DFT results

[PBEsol] Sr₂HfTiO₆ (space group I4/m): average volume per atom = 12.6 Å3/atom
[r2SCAN] Ta₄Ru₂N₃ (space group C2/m), ε_biax = +0.75% in the (001) plane: average volume per atom = 12.9 Å3/atom
[PBEsol] RbZn4As3 (space group P4/mmm): average volume per atom = 21.8 Å3/atom; vs measured: volume = 22.52 Å³/atom (200 K, diffraction)
[PET-OMAD-S+D3(BJ) (machine-learned potential)] Pb2ScNbO6 (space group Amm2), +1% uniaxial strain along [100]: average volume per atom = 13.4 Å3/atom
[r2SCAN] Y₂CdS₄ thiospinel, ε_biax = -3% in the (001) plane: average volume per atom = 24.8 Å3/atom
[r2SCAN] CdHgSTe (space group P4/mmm): average volume per atom = 24.6 Å3/atom
[PBEsol] BaSrTiNbO₆ (space group F4̄3m): average volume per atom = 12.7 Å3/atom
[MACE-MPA-0 (machine-learned potential)] In₂GaAl₃N₆ (space group Cm): average volume per atom = 12.4 Å3/atom